ordered Ta0.8Nb0.2 [R-3m] by PBEsol (remark: without LO-TO splitting) -> highest zone-center phonon 179 cm-1
La2TeSeO6F2 [P1] by r²SCAN+D4 (remark: doubtful: it includes the strain energy of another functional's geometry) -> energy of mixing from LaSeO3F and LaTeO3F in the P-1 structure -1.487 meV/atom
intermetallic ZrCo2Sn [I4/mmm] by BEEF-vdW -> magnetic moment 0.50 μB/atom [experiment: ZrCo2Sn (Fm-3m): saturation moment per atom = 0.45 μB (polycrystal, SQUID magnetometry)]
CaClI [C2/m], +3% axial strain along [001] at fixed cross-section by G0W0+BSE -> binding energy of the lowest direct exciton 1.093 eV, energy of the lowest bright exciton 5.713 eV, refractive index at 589 nm with excitons 1.839
1T-TaS2 by rVV10 -> lattice constant a 3.410 Å, lattice constant c 5.941 Å, density 6.801 g/cm³, mean distance to the nearest neighbour 2.501 Å [experiment: a = 3.36, c = 5.9 Å (octahedral coordination), density = 7.1 g/cm³ (1s, pycnometry)]
strontium tungsten oxide Sr2WO5 [C2/c], under biaxial strain of -1.2% in the (001) plane by HSE06 -> longest distance from W to its first shell of neighbours 1.966 Å, strain normal to the (001) plane 0.590 %
hawleyite (CdS) by r2SCAN -> lattice constant a 5.888 Å, density 4.702 g/cm³, mean distance to the nearest neighbour 2.549 Å, mean distance from S to its 4 nearest neighbours 2.549 Å [experiment: a = 5.832 Å (X-ray diffraction), density = 4.82 g/cm³ (cubic)]
lutetium yttrium tantalum oxide LuYTa2O8 [P2] by vdW-DF-cx -> electron effective mass 1.81 m_e
indium gold antimonide In4AuSb5 [I-4], at the lattice parameters of In4GaSb5 by r²SCAN+D3(BJ) -> density of states within about 0.2 eV of the Fermi level 0.458 states/eV per atom
magnesium cadmium zinc telluride Mg2CdZn3Te6 [P3m1] by r2SCAN (remark: without LO-TO splitting) -> highest zone-center phonon 290 cm-1
K2Ta2SeS3 [P3m1] by r²SCAN+rVV10+SOC -> electron effective mass 0.79 m_e
palladium silver telluride Pd5AgTe [P4/mmm] by r2SCAN -> volume 17.2 Å³/atom